Computed values

alpha-Sn in Fd-3m, no. 227 | LDA | volume: 33.7 Å3/atom; vs experimental value: volume = 34.19 Å³/atom (diffraction)
BAs in Fmm2 | rev-vdW-DF2 | lattice parameter a: 3.393 Å | lattice parameter c: 5.859 Å | calculated density: 3.784 g/cm^3 | nearest-neighbor distance averaged over all atoms: 1.955 Å; vs experimental value: BAs (zincblende, F-43m): density = 5.22 g/cm³ (300 K)
Ba2SnTi3O9 in P4/mmm | PBEsol | E_form: -2.91 eV per atom
VPd3 in Pm-3m | PBE (remark: not the ground state) | magnetization M: 0.32 Bohr magnetons per atom
BaGa2ZrO6 in P4/mmm, no. 123 | HSE03 | computed lowest direct bandgap: 3.277 eV
TiTaCoAl3 in Amm2, +1.5% biaxial strain in the (010) plane | PET-OMat-S (machine-learned potential) | volume: 15.2 Å3/atom
Ta5NbN3 in Cm | MACE-MPA-0 (machine-learned potential) (remark: without LO-TO splitting) | top zone-centre optical mode: 576 1/cm
ordered In0.5Ga0.5N in Cm, no. 8 | MACE-MPA-0 (machine-learned potential) | volume: 13.8 Å3/atom
NbWO5 in Amm2, no. 38, -1.2% biaxial strain in the (001) plane | PBEsol | mean density of states in a window of roughly ±0.2 eV centred on EF: 0.444 states/eV per atom | total energy per atom referenced to zero strain: 6.763 meV atom⁻¹ | average in-plane normal stress (+ tensile, − compressive): -5.972 GPa
BaPbZr2O6 in Pmm2, no. 25 | PBE | electron band mass: 0.70 m₀
Li2MnN2 in P-3m1, -1.5% uniaxial strain along [1-100] | LAK | magnetization M: 0.60 Bohr magnetons per atom
LiAlO2 in P4_12_12, no. 92, +1.6% biaxial strain in the (001) plane, other dimensions held | PBE0@PBE | computed lowest direct bandgap: 7.022 eV